DFT results

Calculations on LaCo2Zn3 (P6/mmm) with GGA-PBE yield a heat of formation of -0.16 eV atom⁻¹. With r2SCAN meta-GGA, we obtain for Lu₃SnC (#221) a heat of formation of -0.77 eV atom⁻¹. With r2SCAN meta-GGA, we obtain for YCo₃OsB₄ (#7) (no spin) a rigidity modulus of 116 GPa and an elastic modulus (E) of 298 GPa. Calculations on KTcCl₃ (#15) with r²SCAN+rVV10 yield a magnetization M of 0.00 Bohr magnetons per atom. Calculations on Ag₂S (#166) with HSE06 hybrid DFT yield a calculated Eg of 2.05 eV. Experiment gives Ag2S (monoclinic, P21/c) a band gap of 1.0 eV. Calculations on LiCu2Al (Fm-3m) with PET-MAD corrected by r²SCAN yield a latent heat of fusion per unit volume of the cold crystal of 1.37 kJ/cm³. Calculations on LiScTe2 (I-42d) with r²SCAN+rVV10 yield a magnetization M of 0.00 Bohr magnetons per atom. With r²SCAN+U, we obtain for Fe₂O(BO₃) warwickite (#14) a calculated Eg of 0.94 eV. With r²SCAN+rVV10, we obtain for BaSe (#63) a V/N of 33.4 Å3/atom. As measured, BaSe (Fm-3m) has a volume of 35.94 Å³/atom (diffraction). With GGA-PBE, we obtain for perovskite-type YRh₃B a heat of formation of -0.78 eV atom⁻¹. Calculations on half-Heusler ZrNiBi with r2SCAN meta-GGA yield a heat of formation of -0.37 eV atom⁻¹. With r²SCAN+rVV10, we obtain for Rb₂AgInBr₆ (#14) a heat of formation of -1.32 eV atom⁻¹. Calculations on vacancy-ordered double perovskite Rb₂TiBr₆ with GGA-PBE yield a magnetization M of 0.00 Bohr magnetons per atom. Calculations on Sr₂Sb (#139) with r2SCAN meta-GGA yield a magnetization M of 0.00 Bohr magnetons per atom. With r2SCAN meta-GGA, we obtain for ScTiRe (#107) a V/N of 18.2 Å3/atom. With r²SCAN+rVV10, we obtain for KMg₄As₃ (#166) a heat of formation of -0.79 eV atom⁻¹.